Computed values

According to HSE12s, WNi$_{3}$ in R$\bar{3}$m has a calculated band gap of 0.00 eV.

At the LDA level, SrCuZn$_{2}$In in Imm2 (using the SrAgZn$_{2}$In cell parameters) shows a calculated band gap of 0.00 eV.

According to PBEsol+DMFT, MoSn3S7Se in P3m1 has a calculated band gap of 0.00 eV.

At the HSE level, Ga$_{8}$Sb$_{3}$As$_{5}$ in I$\bar{4}$m2 shows a calculated band gap of 0.58 eV.

At the MS2 level, Ca$_{2}$Pt$_{3}$Sn in R$\bar{3}$m shows a calculated band gap of 0.00 eV.

According to optB86b-vdW, CdSn2As2 in R-3m has a calculated band gap of 0.00 eV.

According to HSE, SrV2PdSe8 in P-3 has a calculated band gap of 0.78 eV.

According to HSE, Ru$_{4}$Ni$_{3}$PdP$_{4}$ in P$\bar{4}$3m has a calculated band gap of 0.00 eV.

According to HSE, GeSi$_{3}$ in Pmma has a calculated band gap of 1.06 eV.

At the LDA+SOC level, SrPtH$_{4}$ in Immm shows a calculated band gap of 1.07 eV.

According to HSE06+D3(BJ), ZrTiSe$_{4}$ in P2/m (+1.5% equibiaxial strain in (100)) (remark: doubtful) has a calculated band gap of 0.22 eV.

At the TASK level, NaC$_{2}$S$_{2}$ in C2/m shows a calculated band gap of 1.78 eV.

According to HISS+SOC, ZrPtSSe$_{3}$ in P3m1 (+1.5% equibiaxial strain in (0001)) has a calculated band gap of 0.76 eV.

According to HSE, Bi$_{3}$InO in Pm$\bar{3}$m has a calculated band gap of 0.00 eV.

According to GGA-PBEsol, isokite (CaMgPO$_{4}$F) has a calculated band gap of 5.71 eV.

According to HSE, Ca3SbBr3 in Pm-3m has a calculated band gap of 2.50 eV.

As measured, MgZn2O3 (alloy, P63mc) has a band gap of 3.99 eV (film, optical transmission). At the WC level, MgZn2O3 in P3m1 (at 15 GPa) shows a calculated band gap of 1.37 eV.

According to r²SCAN, Mg$_{4}$S$_{2}$SeTe in I$\bar{4}$2m has a calculated band gap of 2.80 eV.

At the rev-vdW-DF2 level, PtAu$_{5}$ in C2/m (under 12 GPa) shows a calculated band gap of 0.00 eV.

At the HISS level, Au$_{2}$CrO$_{2}$ in P$\bar{3}$m1 (-0.5% equibiaxial strain in (0001)) shows a calculated band gap of 0.00 eV.

At the r2SCAN+SOC level, YGeS in P4/nmm shows a calculated band gap of 0.00 eV.

As measured, La2Se3 (I-43d) has a band gap of 2.3 eV. At the HSE level, La$_{2}$Se$_{3}$ in P2$_{1}$/m shows a calculated band gap of 2.23 eV.

In the lab, Zn0.75Mg0.25S (alloy, P63mc) shows a band gap of 3.95 eV (film, 300 K, optical transmission). At the GW (G₀W₀@r2SCAN) level, MgZn3S4 in P-43m (-1.5% biaxial strain in the (001) plane) shows a calculated band gap of 3.91 eV.

At the HSE level, CdBe2S2Se in Imm2 (-1.6% uniaxial strain along [100]) shows a calculated band gap of 2.46 eV.

According to HSE, MoZr$_{2}$N in Immm has a calculated band gap of 0.00 eV.

At the HISS level, ZrTi$_{2}$Ag in P4/mmm shows a calculated band gap of 0.00 eV.

At the LDA level, CaAuH$_{3}$ in R3m shows a calculated band gap of 0.00 eV.

According to PBE0, Na$_{2}$Pt in Fm$\bar{3}$m has a calculated band gap of 1.63 eV.

At the optB86b-vdW level, Fr2CuBr5 in P4/mmm shows a calculated band gap of 0.00 eV.

According to evGW@r2SCAN, InGaSTe2 in Cc (-1% biaxial strain in the (001) plane) has a calculated band gap of 2.54 eV.

According to DD-r2SCANH, Cd$_{2}$GeSe$_{4}$ in I$\bar{4}$2m has a calculated band gap of 2.70 eV.

According to r2SCAN0, InGa$_{5}$Sb$_{6}$ in R3 (-1% equibiaxial strain in (0001)) has a calculated band gap of 1.43 eV.